According to r2SCAN, AuGeSb (P3m1) (constrained to the AuGeAs lattice) has a density of states within about 0.2 eV of the Fermi energy of 0.371 states/eV per atom and an avg. Fermi velocity vF of 12.61 10⁵ m/s.
At the r2SCAN level, BaSrIn2N2 (Imma) shows a ρ of 5.950 g/cc, a mean distance to the closest neighbouring atom of 2.265 Å, an a-axis lattice constant of 5.620 Å, a b lattice parameter of 5.700 Å, a c-axis lattice parameter of 16.82 Å and an average bond length from Sr to its 5 closest atoms of 2.790 Å.
According to HSE06, Ba2LuAuO6 (Fm-3m) has a calculated E_gap of 3.08 eV.
At the DD-RSH-CAM level, SrCoO6Br (P312) (uniaxial strain ∥ [0001]: +0.5%) shows a calculated E_gap of 4.68 eV.
At the SG4 level, Li2ZnBrCl3 (Cm) shows a K0 of 15 GPa.
At the r2SCAN level, TiVN (P4/mmm) shows a density of states within about 0.2 eV of the Fermi energy of 0.729 states/eV per atom, an avg. Fermi velocity vF of 2.964 10⁵ m/s, an isotropically averaged Drude plasma energy of 4.656 eV, an in-plane Drude plasma frequency of 4.635 eV, an ωp ∥ c of 4.698 eV and a directionally averaged resistivity–mean free path product of 9.024 10⁻¹⁶ Ω m².
At the PET-OMat-S (machine-learned potential) level, RbLiSe (P4/nmm) (on the lattice of KLiSe) shows an elastic stiffness c44 of 10.99 GPa, a Hill-averaged Poisson ratio of 0.290, a longitudinal wave speed cL in a polycrystal of 3.682 km s⁻¹, a transverse wave speed cT in a polycrystalline solid of 2.002 km s⁻¹ and a Debye temperature derived from elastic moduli of 227.6 K.
According to PBEsol, Y6NbSe12 (R-3) has a formation energy from the elements of -1.53 eV/atom.
According to PBEsol, Cu7Ge (Fm-3m) has a K0 of 158 GPa.
According to HSEsol, Ti2Pt2NiCuAl2 (P-4m2) (uniaxial strain ∥ [001]: -1%) has a cell volume per atom of 13.7 Å³/atom.
According to PET-OMAD-S (machine-learned potential), LaRhAl5 (P4/mmm) has an elastic stiffness c44 of 58.87 GPa, a Hill-averaged Poisson ratio of 0.233, a longitudinal wave speed cL in a polycrystal of 5.900 km s⁻¹, a transverse wave speed cT in a polycrystalline solid of 3.482 km s⁻¹ and a Debye temperature derived from elastic moduli of 431.8 K.
At the PBEsol level, Fr2ZnTe2 (Ibam) (remark: doubtful) shows a directional harmonic mean hole mass ⟨1/mh*⟩⁻¹ of 0.940 m_e.
According to r2SCAN, GaAlAsSb (Pmm2) has a calculated E_gap of 0.45 eV.
According to optB86b-vdW, RuSF (P3m1) has a cell volume per atom of 15.4 Å³/atom.
According to r²SCAN+D3(BJ), beta-GaSe (P63/mmc) (remark: doubtful) has a lattice thermal conductivity κL along c at 300 K of 1.313 W/(m·K). In the lab, GaSe (P-6m2) shows a thermal conductivity of 2 W/(m K) (single crystal, along c, 300 K, read from curves of Guseinov & Rasulov 1966).
At the GW (G0W0@PBE) level, SrMg2Ti2O7 (Imm2) (at 12 GPa) shows a calculated E_gap of 3.84 eV.
According to r2SCAN, Ba2SrZnS4 (P2/m) has a cell volume per atom of 27.6 Å³/atom.
According to PBEsol, Hf3TiN4 (I4/mmm) has a formation energy from the elements of -1.87 eV/atom.
At the LDA level, SrCaZnS3 (C2/c) shows a calculated smallest direct gap of 1.905 eV.
According to rigid-ion Morse (force field), ScZnAlO4 (R3m) (uniaxial strain ∥ [0001]: -1.2%) has an energy relative to the unstrained structure of 0.951 meV atom⁻¹ and a σ_uniaxial (tensile > 0) of -2.336 GPa.
At the LDA level, ZrGaAl2 (Fmmm) shows a density of states within about 0.4 eV of the Fermi energy of 0.343 states/eV per atom.
According to PBEsol, low cristobalite (silicon(IV) oxide) ((001) plane strained biaxially by +0.5%) (remark: without LO-TO splitting) has a highest phonon wavenumber at q = 0 (without LO–TO splitting) of 1186 cm-1. When unstrained SiO2 (P41212) is measured, the highest zone-centre phonon is 1196 cm⁻¹ (powder, infrared spectroscopy).
At the PET-OMAD-S (machine-learned potential) level, TaPd2 (Immm) shows a lowest optical-branch frequency at the BZ center (negative for an imaginary mode) of 116.0 cm-1.
At the r2SCAN level, MgLa2Y (P4mm) ((001) plane strained biaxially by +1.6%) shows a strain perpendicular to the (001) plane of -2.222 %.